DFT results

Q: What does PET-OMat-S (machine-learned potential) give for hexagonal close-packed metallic silver?
A: The average volume per atom is 18 Å³/atom.
Measurements on it find a volume of 17.81 Å³/atom (diffraction).

Q: What does EV93 give for CsK3Zn2Se4 [Cm]?
A: The mean clamped-ion dielectric constant is 3.978 and the directionally averaged long-wavelength refractive index is 1.995.